| formula | symmetry | functional | remark | formation enthalpy [eV/atom] | measured |
|---|---|---|---|---|---|
| orthorhombic bismuth aluminum gallium oxide (Bi2AlGaO6) | Pcc2, no. 27 | SevenNet-0 (machine-learned potential) | - | -1.9 | - |
| CaGeO3 wollastonite | P-1 | r2SCAN+rVV10 | doubtful: it includes the strain energy of another functional's geometry | -2.6 | formation enthalpy = -1280 kJ/mol (298 K, thermochemical tables) |